Relaxed structures from a DFT study of Ba on Ti's site in SrTiO3 (Pm-3m)

They can include metastable forms and reference structures, such as a clean host or a free molecule. Learned potentials proposed many of the starting structures, and made any amorphous part.

A periodic cell (BaO36Sr12Ti11, charge -2), relaxed in r2SCAN with forces of up to 0.15 eV/Å left:
60
Lattice="3.9067 7.8133 3.9067 3.9067 3.9067 -7.8133 -3.9067 7.8133 -3.9067" pbc="T T T"
Ti 1.942 9.721 -9.764
O 1.159 11.32 -9.764
O 2.138 9.822 -7.79
Sr -0.094 11.745 -7.756
Sr 3.959 11.632 -7.653
O 1.707 13.498 -7.673
O 3.787 6.096 -6.076
O 0.01 9.868 -6.13
O 1.821 7.853 -5.958
O 3.911 13.799 -6.017
O 1.67 15.57 -5.954
Ti 2.03 5.81 -5.933
Ti 5.849 9.715 -5.854
Ti -1.982 9.779 -5.901
Ti 1.903 9.76 -5.896
O 5.753 11.737 -5.903
Ti 1.986 13.673 -5.913
O 2.097 3.884 -5.773
O -0.013 5.798 -5.78
O 3.898 9.677 -5.691
O 2.079 11.704 -5.678
O -0.073 13.472 -5.692
O 3.805 17.08 -5.738
O -1.817 7.884 -5.59
O -1.736 10.503 -4.291
Sr 0.222 7.625 -4.113
O 2.075 6.011 -3.956
Sr 3.973 7.733 -4.004
Sr 7.685 11.628 -4
O 1.644 9.687 -3.866
O 5.985 9.862 -3.89
Sr 3.94 11.711 -3.923
Sr 0.165 11.867 -3.87
O 5.672 13.575 -3.916
O 2.045 13.822 -3.863
Sr 3.932 15.539 -3.877
O 1.641 4.04 -2.325
Ba -1.648 9.41 -2.27
O -0.077 6.255 -2.051
O 3.944 9.924 -2.148
O 0.024 13.843 -2.065
Ti 1.959 5.834 -1.977
Ti 2.042 9.695 -1.975
Ti 5.889 9.69 -1.955
O 1.915 11.761 -2.031
O -1.768 3.865 -1.867
O 2.195 7.809 -1.944
Ti 1.97 13.667 -1.946
O -1.76 11.851 -1.781
O 0.03 1.803 -1.668
O 0.397 9.698 -1.252
Sr 3.897 11.725 -0.154
Sr 0.011 3.921 -0.037
O 1.79 5.8 -0.014
Sr 3.923 7.761 -0.035
O 5.671 9.656 -0.033
Sr 0.029 11.745 0.002
O 1.867 13.546 0.006
O 2.425 9.789 0.087
Ti 2.032 9.764 1.9

A periodic cell (BaO36Sr12Ti11), relaxed in r2SCAN with forces of up to 0.20 eV/Å left:
60
Lattice="3.9067 7.8133 3.9067 3.9067 3.9067 -7.8133 -3.9067 7.8133 -3.9067" pbc="T T T"
O 1.456 11.472 -9.851
O 2.066 9.767 -7.782
Sr -0.008 11.741 -7.845
Sr 3.917 15.803 -7.712
Sr 3.883 11.48 -7.552
O 1.783 13.479 -7.649
O -0.054 9.891 -6.126
O 3.839 6.018 -5.96
Ti -1.955 9.742 -5.962
O 1.754 15.618 -5.966
Ti 2.072 5.823 -5.855
O 1.783 7.817 -5.913
Ti 1.906 9.733 -5.879
O 5.694 11.763 -5.912
Ti 1.983 13.689 -5.876
O 3.899 13.816 -5.891
O 2.089 3.901 -5.816
O -1.841 7.823 -5.843
O -0.074 13.579 -5.758
Ti 5.885 13.688 -5.765
O 3.837 9.664 -5.659
O 2.03 11.672 -5.678
O 3.85 17.267 -5.704
Sr 0.049 7.541 -4.162
O -1.995 10.026 -4.188
Sr 4.018 7.669 -3.999
Sr -0.004 11.844 -4.048
O 1.973 5.935 -3.94
O 1.42 9.661 -3.876
O 6.036 9.92 -3.904
Sr 3.97 11.794 -3.947
O 5.813 13.637 -3.921
O 1.967 13.753 -3.903
Sr 3.905 15.571 -3.88
O 3.911 9.925 -2.278
Ti 2.132 9.724 -2.175
O 1.753 3.99 -2.148
O 1.745 11.684 -2.099
O -0.005 13.86 -2.054
Ti -1.926 5.846 -1.952
Ti 1.95 5.854 -1.963
O -0.047 6.166 -2.018
O 2.121 7.854 -2.002
Ba -1.247 9.553 -2.036
Ti 5.933 9.754 -1.968
O 3.861 13.513 -1.962
Ti 1.94 13.607 -2.007
O -1.804 3.878 -1.936
O -1.8 11.871 -1.805
O 0.823 9.692 -0.665
O 5.619 9.737 -0.108
O 2.151 9.811 -0.05
Sr 3.93 11.738 -0.059
Sr 0.053 3.88 0.033
O 1.812 5.822 -0.003
Sr 3.917 7.766 -0.037
O 1.902 13.567 -0.033
O 3.84 9.617 1.872
Ti 1.996 5.86 1.997
Sr 3.926 7.862 3.825

A periodic cell (BaO36Sr12Ti11, charge -1, atomic moments summing to 0.9 μB), relaxed in r2SCAN with forces of up to 0.16 eV/Å left:
60
Lattice="3.9067 7.8133 3.9067 3.9067 3.9067 -7.8133 -3.9067 7.8133 -3.9067" pbc="T T T"
Ti 1.888 9.654 -9.794
O 0.097 10.231 -9.659
Ba 1.762 13.191 -9.518
Sr 3.906 7.854 -7.809
O 2.055 9.686 -7.842
Sr 3.838 15.611 -7.801
Sr -0.014 7.823 -7.695
Sr -0.218 11.604 -7.585
O 1.672 14.281 -7.483
O 3.571 5.799 -6.502
O 1.856 11.783 -6.088
O 3.881 13.555 -6.14
O 5.684 7.916 -5.998
O 0.019 9.716 -6.013
Ti 1.898 5.816 -5.88
Ti 1.937 9.792 -5.909
O 5.659 15.604 -5.922
O 2.019 7.866 -5.834
Ti -2.039 9.747 -5.804
O 3.893 9.927 -5.765
Ti 5.788 13.644 -5.81
Ti 1.974 13.684 -5.819
O -0.054 6.051 -5.67
O -0.001 13.721 -5.578
O 2.248 15.756 -5.559
Sr 0.134 7.89 -4.043
Sr 3.785 7.979 -3.958
O -1.69 9.649 -4.047
O 5.411 13.703 -3.983
O 1.836 2.119 -3.89
O 2.216 5.834 -3.939
O 5.995 9.714 -3.888
O 1.878 9.883 -3.944
Sr 3.876 11.679 -3.898
O 2.125 13.588 -3.876
Sr -0.061 11.651 -3.838
O 0.074 5.505 -2.104
O 1.887 7.806 -2.059
O 3.977 9.608 -2.063
O -0.006 13.557 -2.089
O 1.797 15.628 -2.07
O -0.952 7.3 -2.004
O 5.623 11.75 -1.988
Ti 1.965 13.643 -1.95
O 2.036 3.927 -1.854
Ti 2.042 5.888 -1.929
Ti 1.939 9.784 -1.908
Ti 5.836 9.752 -1.915
O 2.189 11.731 -1.914
O -0.047 2.077 -1.765
O 0.172 10.008 -1.786
O 1.83 5.979 -0.013
Sr 3.915 7.819 0.016
O 2.163 9.7 -0.007
Sr 3.879 11.669 -0.028
O 1.744 13.664 -0.012
Sr 0.167 7.74 0.118
Ti 1.954 5.785 1.95
O 2.05 7.838 1.987
Sr 3.816 7.712 3.748

A periodic cell (BaO36Sr12Ti11, charge -1, atomic moments summing to 0.9 μB), relaxed in r2SCAN with forces of up to 0.17 eV/Å left:
60
Lattice="3.9067 7.8133 3.9067 3.9067 3.9067 -7.8133 -3.9067 7.8133 -3.9067" pbc="T T T"
O 1.762 11.535 -9.94
Ti 1.93 9.755 -9.784
Ba 1.439 13.929 -9.575
Sr 3.859 19.378 -7.857
Sr -0.029 7.816 -7.772
O 2.106 9.783 -7.796
Sr -0.083 11.535 -7.762
Sr 3.879 11.685 -7.773
Sr 3.963 15.599 -7.7
O 1.836 13.078 -7.466
O 3.346 5.885 -6.85
O 0.065 9.871 -5.999
O 3.909 13.772 -5.958
O 1.819 15.531 -5.984
O 5.688 11.699 -5.886
Ti 5.813 13.619 -5.86
O 1.71 7.757 -5.811
O 3.959 9.346 -5.766
Ti -1.988 9.707 -5.814
Ti 1.937 9.732 -5.83
Ti 5.839 9.741 -5.847
Ti 1.952 13.626 -5.768
O 2.043 3.841 -5.727
Ti 1.792 5.876 -5.743
O -1.718 7.795 -5.741
O 3.889 17.361 -5.735
O -0.031 5.653 -5.568
O 0.007 13.513 -5.571
O 2.199 11.554 -5.54
O -1.72 9.905 -4.053
O 2.414 5.9 -3.963
O 5.906 9.818 -3.877
Sr 0.057 11.656 -3.904
O 5.429 13.592 -3.909
O 1.882 17.404 -3.914
Sr -0.096 7.884 -3.79
O 1.856 9.607 -3.837
Sr 3.886 11.653 -3.77
O 2.17 13.683 -3.817
Sr 3.753 8.005 -3.649
O 1.841 3.89 -2.134
O 0.027 5.898 -2.148
O 0.071 14.036 -2.096
O 3.915 9.822 -1.963
O 1.806 11.684 -1.989
O -1.835 3.827 -1.896
Ti 1.992 5.825 -1.918
O 2.075 7.738 -1.872
Ti 1.836 9.761 -1.898
Ti 5.846 9.758 -1.913
O -1.283 12 -1.892
Ti 1.888 13.674 -1.927
O 0.07 9.541 -1.737
Sr -0.034 4.026 -0.216
O 1.788 5.779 -0.02
Sr 3.882 7.837 -0.023
O 2.068 9.766 0.044
Sr 3.847 11.626 0.037
O 1.775 13.496 0.002
O 3.9 9.584 2.068

A periodic cell (BaO36Sr12Ti11, charge -2), relaxed in r2SCAN with forces of up to 0.13 eV/Å left:
60
Lattice="3.9067 7.8133 3.9067 3.9067 3.9067 -7.8133 -3.9067 7.8133 -3.9067" pbc="T T T"
Ti 1.897 9.838 -9.814
O -0.015 9.904 -9.718
Sr 3.698 8.005 -8.007
O 2.123 9.887 -7.87
Sr 3.819 11.797 -7.896
Sr -0.023 11.646 -7.799
O 1.755 13.387 -7.678
O 0.143 9.525 -6.267
O 2.311 7.748 -5.951
O 3.926 13.553 -6.009
O 2.08 15.615 -6.016
O 3.527 5.104 -5.942
Ti 1.895 5.829 -5.898
Ti -1.919 9.768 -5.936
Ti 1.936 9.776 -5.9
Ti 5.81 9.828 -5.858
Ti 1.923 13.722 -5.928
O -0.04 6.088 -5.787
O 3.917 10.005 -5.838
O 5.753 15.614 -5.785
O 1.815 11.658 -5.699
O 5.794 8.2 -5.126
O -1.22 9.813 -4.286
Sr 3.863 11.76 -3.954
Sr 3.844 15.589 -4.031
O 2.019 5.997 -3.878
Sr 0.053 7.77 -3.938
O 1.852 9.603 -3.913
Sr 0.118 11.843 -3.938
O 5.678 13.596 -3.928
O 2.057 13.734 -3.918
Sr -0.071 3.94 -3.841
Sr 3.793 7.825 -3.791
O 5.906 10.253 -3.84
Ba -2.252 10.073 -2.258
O -1.683 7.68 -2.16
O 2.113 3.899 -2.137
O 3.903 9.508 -2.058
O 2.155 11.718 -2.09
O 0.035 5.68 -2.047
Ti 1.932 5.842 -1.968
Ti 1.933 9.796 -1.958
Ti 5.764 9.896 -2.004
O 0.023 13.59 -2.04
Ti 1.962 13.693 -1.997
O 1.816 15.62 -1.949
O 3.889 5.993 -1.785
O 1.82 7.771 -1.777
O 5.338 11.695 -1.751
O 0.085 2.094 -1.67
O 0.167 9.959 -1.667
Sr 0.02 15.548 -0.166
O 5.77 9.655 -0.053
Sr 3.922 7.846 -0.042
O 2.206 9.884 0.038
Sr 0.042 11.769 0.039
O 1.876 13.534 -0.04
O 1.864 5.54 0.055
O 2.146 7.873 1.785
Ti 1.942 9.76 1.923

A periodic cell (BaO78Sr26Ti25, charge -2), relaxed in r2SCAN:
130
Lattice="11.72 3.9067 0 0 11.72 -3.9067 3.9067 0 11.72" pbc="T T T"
O 7.853 13.82 -2.135
Ti 1.918 9.692 -1.95
Ti 9.748 9.78 -1.985
O 3.833 10.071 -2.034
O 1.183 11.325 -2.016
O 9.459 11.667 -1.999
O 7.755 9.547 -1.866
Ti 5.871 9.784 -1.934
O 6.075 11.706 -1.91
Ti 9.785 13.621 -1.949
O 2.124 7.77 -1.834
O 11.605 13.171 -1.836
O 2.051 2.693 -0.392
Sr 11.675 7.862 -0.071
Sr 7.802 3.923 -0.002
Sr 4.023 4.062 -0.02
O 1.856 5.732 -0.024
O 9.555 5.789 -0.012
O 5.93 5.975 -0.002
Sr 3.902 7.824 0.013
Sr 7.8 7.799 0.012
O 5.736 9.697 0.004
O 2.044 9.821 0.038
O 9.808 9.836 0.009
Sr 7.832 11.702 0.024
O 9.626 13.627 0.038
O 5.558 1.892 0.057
Sr 11.727 11.645 0.056
Sr 3.937 11.604 0.153
Ba 2.234 1.661 1.675
O 11.548 6.163 1.75
O 5.786 11.74 1.831
O 5.791 3.951 1.875
Ti 1.978 5.83 1.93
Ti 9.796 5.837 1.92
O 3.912 6.054 1.853
O 1.841 7.849 1.899
O 9.549 7.856 1.919
Ti 9.76 9.723 1.934
O 7.796 9.915 1.891
O 11.713 13.78 1.872
Ti 5.933 1.948 1.985
O 9.906 3.889 2.022
Ti 5.885 5.864 1.975
Ti 1.92 9.743 1.958
O 11.696 9.682 2.021
Ti 5.877 9.771 1.996
O 9.85 11.74 2.04
Ti 9.746 13.647 1.981
O 7.778 5.797 2.074
O 5.973 7.866 2.069
O 3.901 9.708 2.082
O 2.041 11.712 2.125
O 2.131 4.074 2.231
O 7.859 13.617 2.251
O 4.294 1.884 2.705
Sr 11.786 7.744 3.824
Sr 7.884 3.957 3.892
O 5.738 5.812 3.904
O 9.873 5.912 3.924
O 2.013 6.057 3.942
Sr 3.887 7.831 3.892
Sr 7.824 7.811 3.911
O 9.689 9.726 3.907
O 5.932 9.97 3.921
Sr 3.886 11.724 3.907
Sr 7.82 11.708 3.914
Sr 11.709 11.7 3.9
O 6.361 2.053 4.007
Sr 11.653 3.85 3.965
Sr 3.953 3.969 3.951
O 13.525 13.577 3.953
O 9.986 13.748 3.953
O 1.629 1.792 4.073
O 3.919 2.044 5.697
O 5.762 7.864 5.663
Ti 5.903 1.955 5.828
O 9.673 3.925 5.835
Ti 13.687 5.835 5.824
O 7.794 5.972 5.756
O 13.596 7.833 5.785
Ti 9.806 9.721 5.808
O 11.713 9.845 5.786
Ti 13.684 9.77 5.818
O 3.895 9.89 5.761
O 9.708 11.726 5.815
Ti 9.731 13.698 5.846
O 3.889 5.815 5.95
Ti 9.802 5.846 5.857
Ti 5.883 5.886 5.865
O 9.837 7.823 5.908
O 7.811 9.711 5.911
Ti 5.826 9.76 5.879
Ti 13.614 13.656 5.866
O 5.921 3.947 5.963
O 13.73 11.736 5.988
O 11.674 5.803 6.091
O 5.941 11.783 6.123
O 11.698 13.606 6.082
Sr 7.995 11.536 7.625
Sr 3.853 3.896 7.727
O 5.697 1.811 7.763
Sr 7.809 3.94 7.789
Sr 11.728 3.917 7.827
O 9.6 5.831 7.825
O 13.761 5.952 7.845
O 5.932 6.134 7.755
Sr 3.886 7.793 7.795
Sr 7.818 7.829 7.793
Sr 11.726 7.825 7.784
O 5.788 9.568 7.792
O 13.557 9.699 7.825
O 9.817 9.807 7.809
Sr 11.708 11.705 7.796
O 13.812 13.722 7.828
O 5.719 4.015 9.288
O 7.829 2.021 9.525
O 11.668 6.009 9.632
Ti 5.846 1.988 9.686
O 13.538 3.912 9.721
Ti 5.859 5.839 9.721
Ti 9.757 5.907 9.741
Ti 13.665 5.887 9.736
O 9.528 7.836 9.71
O 15.581 9.91 9.697
O 7.79 5.714 9.84
O 3.865 1.859 9.857
O 9.857 3.92 9.865
O 13.751 7.817 9.851
Sr 15.469 3.868 11.605

A periodic cell (BaO78Sr26Ti25), relaxed in r2SCAN:
130
Lattice="11.72 3.9067 0 0 11.72 -3.9067 3.9067 0 11.72" pbc="T T T"
O 7.826 13.865 -2.228
O 11.685 9.919 -1.999
O 3.865 10.028 -1.992
O 1.451 11.477 -2.04
O 9.508 11.708 -1.989
O 6.021 11.758 -1.975
Ti 9.849 13.65 -1.961
O 2.105 7.787 -1.883
O 7.765 9.616 -1.869
Ti 1.958 9.743 -1.931
Ti 5.864 9.783 -1.938
Ti 9.757 9.787 -1.934
O 11.658 13.32 -1.83
O 1.99 2.255 -0.192
Sr 7.858 4.018 -0.061
Sr 3.938 4.06 -0.124
O 5.411 1.894 0.046
O 1.89 5.79 0.002
O 9.666 5.811 0.006
O 5.866 5.94 0.001
Sr 3.907 7.808 0.022
Sr 7.817 7.799 0.02
Sr 11.764 7.796 0.023
O 5.763 9.74 0.009
O 2.008 9.796 0.04
O 9.795 9.84 0.021
Sr 7.82 11.664 0.033
O 9.598 13.634 0.001
Sr 11.731 11.668 0.053
Sr 3.901 11.455 0.283
Ti 6.044 1.973 1.774
O 5.639 3.893 1.858
Ti 9.86 5.853 1.948
O 3.898 6.086 1.92
O 11.634 6.051 1.869
O 9.579 7.833 1.927
O 1.784 7.851 1.936
O 7.797 9.902 1.904
O 5.754 11.735 1.905
Ti 9.753 13.656 1.921
O 11.677 13.799 1.857
Ba 2.677 1.751 1.967
O 9.912 3.881 2.026
O 7.757 5.71 2.015
Ti 5.881 5.844 1.958
Ti 1.991 5.864 1.967
O 5.995 7.831 2.015
Ti 1.899 9.734 2.007
Ti 5.898 9.728 2.011
Ti 9.785 9.726 1.96
O 11.692 9.674 2.018
O 9.833 11.743 2.024
O 7.783 13.609 2.047
O 3.883 9.66 2.068
O 2.043 11.7 2.14
O 2.121 4.074 2.172
O 4.777 1.9 3.326
O 6.122 2.012 3.905
Sr 11.719 3.907 3.914
Sr 7.873 3.979 3.921
O 5.783 5.808 3.906
O 9.807 5.896 3.934
Sr 11.805 7.744 3.859
Sr 3.886 7.834 3.923
Sr 7.833 7.787 3.919
O 9.698 9.735 3.914
O 5.922 9.848 3.907
Sr 7.826 11.691 3.893
Sr 11.698 11.687 3.915
O 9.89 13.735 3.926
O 1.993 6.022 3.966
Sr 3.886 11.706 3.959
O 13.495 13.582 3.962
O 1.704 1.827 4.119
Sr 3.905 4.134 4.058
O 5.752 7.825 5.737
O 3.899 2.052 5.844
O 9.639 3.912 5.839
O 7.786 5.955 5.813
O 13.592 7.84 5.837
Ti 9.789 9.703 5.826
O 11.697 9.848 5.825
O 3.882 9.851 5.759
O 9.678 11.726 5.825
Ti 9.746 13.684 5.8
O 5.897 3.921 5.918
Ti 9.811 5.838 5.87
Ti 5.888 5.884 5.881
Ti 13.698 5.851 5.898
O 9.839 7.809 5.903
Ti 5.829 9.745 5.874
O 7.804 9.676 5.893
Ti 13.662 9.785 5.878
O 5.937 11.722 5.933
Ti 13.636 13.677 5.899
Ti 5.844 1.946 5.996
O 3.878 5.821 5.954
O 13.705 11.741 5.998
O 11.671 5.779 6.055
O 11.662 13.612 6.098
Sr 7.896 11.499 7.594
O 5.744 1.879 7.797
Sr 3.869 3.94 7.831
Sr 7.811 3.948 7.796
Sr 11.723 3.919 7.833
O 9.646 5.829 7.837
O 5.896 5.994 7.792
Sr 3.907 7.804 7.807
Sr 7.813 7.795 7.809
Sr 11.721 7.813 7.817
O 5.805 9.629 7.789
O 9.784 9.791 7.813
Sr 11.737 11.647 7.785
O 13.834 13.74 7.828
O 13.687 5.96 7.876
O 13.575 9.712 7.851
O 7.8 2.041 9.553
O 5.741 3.954 9.558
O 13.547 3.911 9.729
O 11.674 5.996 9.725
O 9.573 7.843 9.733
O 3.879 1.856 9.795
Ti 5.885 1.97 9.764
O 7.788 5.756 9.804
Ti 5.848 5.874 9.757
Ti 9.763 5.899 9.753
Ti 13.698 5.898 9.768
O 9.83 3.913 9.854
O 13.769 7.833 9.87
Sr 15.599 3.951 11.68

A periodic cell (BaO78Sr26Ti25, charge -1, atomic moments summing to 0.9 μB), relaxed in r2SCAN:
130
Lattice="11.72 3.9067 0 0 11.72 -3.9067 3.9067 0 11.72" pbc="T T T"
O 1.715 7.796 -2.081
O 7.898 13.491 -2.076
O 3.981 9.341 -2.01
Ti 9.814 9.802 -1.971
O 5.77 11.71 -1.999
Ti 9.736 13.689 -1.964
O 6.042 7.828 -1.912
Ti 1.898 9.644 -1.943
Ti 5.93 9.794 -1.942
O 7.848 9.93 -1.863
O 2.998 11.183 -1.93
O 11.84 14.154 -1.868
O 10.049 11.791 -1.842
O 2.288 1.835 -0.168
O 9.347 5.94 -0.071
O 5.779 1.999 -0.017
Sr 7.78 3.905 -0.031
O 5.971 5.839 -0.011
O 1.859 6.032 -0.013
Sr 7.789 7.865 0.029
Sr 11.692 7.851 -0.011
O 1.995 9.601 0.002
O 5.819 9.832 0.002
O 9.854 9.765 0.005
Sr 7.855 11.731 0.02
O 9.71 13.761 0.014
Sr 3.872 3.858 0.069
Sr 3.921 7.782 0.059
Sr 11.716 11.707 0.08
Sr 4.115 11.685 0.177
O 11.393 5.822 1.364
O 1.759 4.032 1.781
O 9.519 3.928 1.918
O 3.908 5.752 1.863
Ti 9.697 5.839 1.941
O 5.726 7.842 1.898
Ti 1.966 9.737 1.94
O 7.812 9.719 1.884
O 9.655 11.755 1.919
O 11.728 13.631 1.884
Ti 5.862 1.96 1.995
O 6.131 3.941 1.98
Ti 1.957 5.798 1.969
Ti 5.883 5.838 1.973
O 9.825 7.872 2.01
Ti 5.882 9.739 1.993
Ti 9.776 9.754 1.951
O 3.913 9.912 2.03
O 5.956 11.742 2.016
Ti 9.733 13.646 2.012
O 7.756 6.093 2.12
O 2.067 7.868 2.096
O 11.701 9.955 2.06
Ba 1.799 1.481 2.18
O 4.109 2.256 2.151
O 6.095 1.894 3.923
Sr 7.812 3.911 3.942
O 2.037 5.761 3.946
O 9.976 5.825 3.888
O 5.714 5.918 3.906
Sr 3.91 7.8 3.92
Sr 7.816 7.84 3.937
Sr 11.637 7.937 3.912
O 5.96 9.696 3.895
O 9.688 9.839 3.913
Sr 3.902 11.723 3.917
Sr 7.799 11.7 3.894
Sr 11.734 11.738 3.918
O 9.945 13.65 3.907
O 13.589 13.841 3.892
Sr 3.907 3.944 3.973
Sr 11.52 3.794 4.135
O 1.805 2.569 4.232
O 1.89 0.065 5.632
O 7.812 5.839 5.692
O 3.91 9.722 5.732
O 5.777 11.713 5.719
O 3.936 1.914 5.757
O 5.815 3.929 5.789
O 9.712 7.833 5.807
O 11.723 9.722 5.788
O 13.605 11.77 5.755
Ti 13.649 13.67 5.828
Ti 5.862 1.968 5.902
O 9.802 3.933 5.93
Ti 5.869 5.862 5.863
Ti 9.776 5.881 5.896
Ti 13.66 5.869 5.921
O 5.93 7.825 5.892
Ti 13.686 9.738 5.893
Ti 5.846 9.768 5.874
O 7.821 9.843 5.926
Ti 9.781 9.787 5.856
O 9.863 11.733 5.89
Ti 9.738 13.709 5.856
O 7.834 2.054 6.02
O 3.91 5.96 5.964
O 11.736 13.766 5.961
O 11.691 5.91 6.106
O 13.753 7.922 6.25
Sr 7.938 11.711 7.663
Sr 15.535 15.562 7.658
O 5.748 2.047 7.791
Sr 7.808 3.92 7.832
Sr 11.715 3.901 7.826
O 5.984 5.814 7.799
O 9.55 5.934 7.807
Sr 3.882 7.794 7.76
Sr 7.8 7.793 7.757
Sr 11.718 7.844 7.836
O 5.749 9.819 7.786
O 9.86 9.752 7.81
Sr 11.711 11.749 7.775
O 13.834 13.628 7.818
Sr 3.934 3.885 7.861
O 13.833 5.766 7.86
O 13.581 10.023 7.854
O 7.862 1.869 9.531
O 11.672 5.777 9.519
O 9.669 3.928 9.72
O 3.911 5.711 9.67
O 13.564 7.856 9.685
Ti 5.847 1.94 9.793
O 5.976 3.928 9.828
Ti 5.879 5.844 9.793
Ti 9.77 5.893 9.773
Ti 13.619 5.88 9.791
O 3.895 2.053 9.939
O 13.732 3.927 9.85
O 7.797 6.021 9.877

A periodic cell (BaO36Sr12Ti11, charge -2), relaxed in r2SCAN with forces of up to 0.17 eV/Å left:
60
Lattice="3.9067 7.8133 3.9067 3.9067 3.9067 -7.8133 -3.9067 7.8133 -3.9067" pbc="T T T"
Ba 1.824 13.958 -9.718
O 1.826 11.546 -9.443
O 2.027 9.534 -7.812
Sr -0.043 11.633 -7.776
O 1.272 13.721 -7.49
O 3.517 6.023 -6.492
O 3.816 13.831 -6.256
O 0.039 9.91 -5.975
O 2.145 11.665 -5.971
Ti -1.955 9.748 -5.879
Ti 1.984 9.713 -5.903
Ti 5.79 13.683 -5.868
Ti 1.858 5.864 -5.845
O 3.954 9.419 -5.841
O 5.624 11.773 -5.795
Ti 1.96 13.679 -5.848
O 3.878 17.465 -5.831
O 1.727 7.801 -5.711
O 1.845 15.639 -5.708
O -0.061 13.525 -5.447
O -1.854 9.308 -4.154
O 1.859 2.127 -3.961
Sr 0.197 11.614 -4.022
O 5.406 13.763 -4.039
Sr 3.915 15.693 -3.99
O 2.139 5.734 -3.918
O -2.074 6.052 -3.928
Sr 0.033 7.767 -3.898
O 5.902 9.684 -3.935
O 2.006 9.853 -3.948
Sr 3.906 11.699 -3.882
Sr 7.74 11.744 -3.915
O 2.1 13.469 -3.903
Sr 3.794 7.954 -3.805
O 2.17 15.636 -2.33
O -1.182 12.145 -2.165
O -0.005 5.902 -2.108
O 2.156 7.757 -2.057
O 5.904 11.723 -2.082
Ti -1.937 5.902 -2.007
O 0.211 9.434 -1.985
Ti 5.855 9.782 -1.967
O 3.933 9.864 -2.045
Ti 1.916 13.791 -2.024
O 0.064 14.188 -2.027
Ti 2.035 5.879 -1.907
Ti 1.958 9.826 -1.926
O 1.795 11.739 -1.862
O 1.871 3.873 -1.814
O 3.841 13.54 -1.787
Sr -0.078 3.996 -0.209
O 1.7 6.051 -0.019
Sr -0.005 7.823 -0.047
Sr 3.907 7.899 -0.043
O 2.081 9.676 -0.041
Sr 3.904 11.724 -0.005
Sr 0.095 11.9 0.009
O 2.016 11.703 1.794
Ti 1.961 5.931 1.89
O 3.851 9.668 2.022

A periodic cell (BaO36Sr12Ti11), relaxed in r2SCAN with forces of up to 0.11 eV/Å left:
60
Lattice="3.9067 7.8133 3.9067 3.9067 3.9067 -7.8133 -3.9067 7.8133 -3.9067" pbc="T T T"
Ti 1.763 9.601 -9.781
O 0.03 10.233 -9.673
Ba 1.911 12.926 -9.573
O 1.959 9.657 -7.867
Sr 3.807 15.572 -7.893
Sr -0.035 7.791 -7.713
Sr 3.919 7.757 -7.719
Sr -0.237 11.67 -7.597
Sr 4.127 11.698 -7.56
O 1.776 14.123 -7.578
O 3.668 5.853 -6.085
O 1.885 11.765 -6.093
O -0.026 9.768 -5.974
O 5.58 15.621 -6.031
Ti 1.886 5.821 -5.852
Ti 1.937 9.801 -5.901
O 3.885 13.571 -5.945
O -0.078 6.052 -5.778
O 1.963 7.886 -5.799
Ti -2.024 9.744 -5.833
Ti 5.861 9.663 -5.839
O 3.89 9.872 -5.811
O 5.916 11.759 -5.764
Ti 5.843 13.649 -5.823
Ti 1.993 13.683 -5.832
O 2.155 15.725 -5.586
Sr 0.123 7.888 -4.107
Sr 3.844 7.86 -3.981
O -1.83 9.649 -4.043
Sr 7.656 11.673 -4.026
O 1.841 2.158 -3.916
O 1.975 5.807 -3.895
O -2.098 6.055 -3.872
O 5.954 9.682 -3.884
O 1.903 9.926 -3.947
Sr 3.858 11.71 -3.888
O 1.99 13.541 -3.87
O 5.654 13.804 -3.947
Sr -0.069 11.65 -3.834
O 1.928 7.821 -2.087
O 3.946 9.655 -2.052
O 5.616 11.762 -2.056
O 1.802 15.662 -2.128
O -0.013 5.625 -1.991
O -0.017 13.608 -2.01
O 1.948 3.97 -1.85
Ti 2.068 5.896 -1.907
O -0.603 6.965 -1.925
Ti 1.954 9.755 -1.935
Ti 5.803 9.757 -1.926
O 0.166 9.958 -1.875
Ti 1.931 13.656 -1.941
O -0.061 2.108 -1.843
O 3.898 5.904 -1.805
O 2.116 11.759 -1.811
O 1.884 6.017 0.003
Sr 3.922 7.804 -0.001
O 2.084 9.652 0.006
Sr 3.878 11.701 -0.016
O 1.854 3.979 1.826

A periodic cell (BaO36Sr12Ti11), relaxed in HSE06:
60
Lattice="3.9067 7.8133 3.9067 3.9067 3.9067 -7.8133 -3.9067 7.8133 -3.9067" pbc="T T T"
O 1.492 11.462 -9.846
O 2.075 15.8 -9.636
O 2.072 9.76 -7.783
Sr 0.004 11.734 -7.844
Sr 3.929 15.811 -7.699
Sr 3.898 11.477 -7.555
O 1.771 13.499 -7.634
O -0.056 9.882 -6.132
O 3.822 6.014 -5.954
Ti -1.941 9.73 -5.958
O 1.769 15.621 -5.956
O -1.848 7.825 -5.859
O 1.781 7.818 -5.909
Ti 1.911 9.73 -5.896
O 5.696 11.771 -5.91
Ti 1.994 13.699 -5.879
O 3.889 13.801 -5.877
O 2.076 3.903 -5.821
Ti 2.075 5.82 -5.849
O 3.826 9.679 -5.671
O 2.016 11.67 -5.699
Ti 5.897 13.686 -5.748
O 3.839 17.294 -5.712
Sr 0.058 7.547 -4.158
O -2 9.995 -4.199
Sr 0.022 11.841 -4.068
Sr 4.018 7.681 -3.992
Sr 3.97 11.788 -3.952
Sr 0.034 3.923 -3.948
O 1.967 5.928 -3.944
O 1.436 9.67 -3.875
O 6.027 9.911 -3.905
O 5.815 13.635 -3.921
O 1.948 13.738 -3.897
Sr 3.908 15.575 -3.886
O 3.897 9.913 -2.28
Ti 2.127 9.718 -2.178
O 1.778 3.992 -2.135
O 1.75 11.691 -2.098
Ti -1.907 5.848 -1.961
Ti 1.964 5.846 -1.962
O -0.047 6.112 -2.026
O 2.102 7.855 -2.013
Ba -1.262 9.586 -2.021
Ti 5.936 9.759 -1.956
O 3.845 13.521 -1.958
Ti 1.946 13.594 -2.013
O -0.011 13.858 -2.041
O -1.837 3.872 -1.935
O 3.827 5.778 -1.854
O 0.824 9.703 -0.664
O 5.616 9.743 -0.114
O 2.115 9.813 -0.06
Sr 0.071 3.876 0.03
O 1.818 5.838 -0.009
Sr 3.917 7.765 -0.03
O 1.896 13.568 -0.032
O 3.836 9.632 1.874
Ti 2.011 5.865 2.007
Sr 3.938 7.845 3.835
